With PET-OMAD-S (machine-learned potential), we obtain for Ga4B3As7 (R3m) an average volume per atom of 18.6 Å^3/atom.

Calculations on InGa₃BP₅ (R3m) (-2.25% biaxial strain in the (11-20) plane) with GFN1-xTB (tight binding) yield an average volume per atom of 20.5 Å^3/atom.

Calculations on VTi₂Si₃C₆ (P3m1) (at 8 GPa) with PET-OMat-S (machine-learned potential) yield an average volume per atom of 11.2 Å^3/atom.

Calculations on CaRh5 (P6/mmm) with PET-OMat-S (machine-learned potential) yield an average volume per atom of 17.2 Å^3/atom.

With DFT (PBEsol), we obtain for Co8NiIr (P3m1) an average volume per atom of 10.9 Å^3/atom.

With DFT (PBEsol), we obtain for YIn₂As₃ (I4/mmm) an average volume per atom of 23.2 Å^3/atom.

With DFT (PBEsol), we obtain for Na2MnSiSe4 (P-4) (remark: doubtful: it relaxed to a cell whose proportions differ from the given one's by over 8%) an average volume per atom of 25.5 Å^3/atom.

Calculations on Hg3Zn5S6Te2 (P3m1) (-1% uniaxial strain along [0001]) with hybrid DFT (HSE06) yield an average volume per atom of 24.2 Å^3/atom.

In the lab, unstrained Cu3PSe4 (Pmn21) shows a volume of 20.45 Å³/atom (diffraction). With DFT (r2SCAN), we obtain for Cu3PSe4 (Pmn21) (-3% biaxial strain in the (001) plane) an average volume per atom of 19.6 Å^3/atom.

Calculations on Cu₃VO₄ (P-3m1) with r²SCAN+D3(BJ) yield an average volume per atom of 12.0 Å^3/atom.

Calculations on Cr₇Ge (Pm-3) with DFT (PBEsol) yield an average volume per atom of 11.5 Å^3/atom.

With hybrid DFT (HSE06), we obtain for FeIr₄Mg₃ (P4/mmm) an average volume per atom of 14.3 Å^3/atom.